First-principles data

Task: estimate the HSE06@PBE result for monoclinic Ge₂BiSbS₅ in Cm (-0.5% uniaxial strain along [001]).
Answer: calculated smallest direct gap 0.793 eV

Task: estimate the PBEsol+U result for La2MgSnO6 in Fm-3m (at 10 GPa).
Answer: calculated smallest direct gap 3.148 eV

Task: estimate the r2SCAN+rVV10 result for trigonal WMo₃Se₂Te₆ in P3m1.
Answer: calculated smallest direct gap 0.381 eV

Task: estimate the r2SCAN0 result for rhombohedral ordered Cd₀.₂₅Zn₀.₇₅O in R3m.
Answer: calculated smallest direct gap 2.591 eV
In experiments on Cd0.25Zn0.75O (alloy, P63mc), the band gap is 2.46 eV (film, near-band-edge luminescence).

Q: What does r2SCAN+rVV10 give for trigonal SnPtS₄ in P-3m1?
A: The calculated smallest direct gap is 1.494 eV.

Task: estimate the HSE06@PBE result for orthorhombic ordered Hf₀.₇₅Zr₀.₂₅O₂ in Amm2 (+1.5% biaxial strain in the (001) plane).
Answer: calculated smallest direct gap 6.220 eV

Q: What does PBE+D4 give for KBiS2 in R-3m?
A: The calculated smallest direct gap is 1.794 eV.
In experiments on KBiS2 (alloy, Fm-3m), the band gap is 1.23 eV (diffuse reflectance).

Task: estimate the hybrid DFT (HSE06) result for orthorhombic PbZrO₃ in Amm2 (at 1.5 GPa).
Answer: calculated smallest direct gap 3.965 eV

Q: What does DFT (r2SCAN) give for CuPt-type In₀.₅Ga₀.₅P?
A: The calculated smallest direct gap is 1.078 eV.
Measurements on In0.5Ga0.5P (R3m) find a band gap of 1.85 eV (CuPt-ordered, 298 K, ordered alloy, smallest gap observed).

Q: What does PBEsol0 give for orthorhombic PbAs₂S₄ in Pnma?
A: The calculated smallest direct gap is 2.210 eV.

Task: estimate the GW (G0W0 from PBE) result for perovskite-type RbNbO3 in Amm2.
Answer: calculated smallest direct gap 4.364 eV

Q: What does HSE06@PBE give for MgGeSn4O6 in P4mm (at 3 GPa)?
A: The calculated smallest direct gap is 1.660 eV.